First-principles data

crystal, symmetry, system, lab value, functional, remark, highest-frequency Γ mode without LO–TO splitting [cm^-1]
ScLuF6, "P2/m, no. 10", -, -, GGA-PBEsol, without LO-TO splitting, 513
WNi, "R-3m, no. 166", -, -, GGA-PBEsol, without LO-TO splitting, 232
SnS2, "Fd-3m, no. 227", -, "SnS2 (P-3m1): highest zone-centre phonon 339 cm⁻¹ (single crystal, room-temperature far-infrared reflectivity)", PBE+D3(BJ), without LO-TO splitting, 314
tetragonal perovskite BaTiO3, -, "ε_[001] = +1%, uniaxial", "unstrained BaTiO3 (P4mm): highest zone-centre phonon 519 cm⁻¹ (polycrystal, Raman)", MACE-MPA-0 (machine-learned potential), without LO-TO splitting, 568
PbSiCSn, "P3m1, no. 156", -, -, PET-MAD-S 1.6 (machine-learned potential), without LO-TO splitting, 769
Ru4GeSi3, R3, +2% biaxial strain in the (0001) plane, -, GGA-PBEsol, without LO-TO splitting, 415
ZnSnO2, "Imma, no. 74", -, -, PBE+D3(BJ), without LO-TO splitting, 540
hexagonal CdS, -, -, "CdS (F-43m): highest zone-centre phonon 246 cm⁻¹ (film, 4.1 nm, 100 K, in situ resonant Raman)", PET-MAD-S 1.6 (machine-learned potential), without LO-TO splitting, 301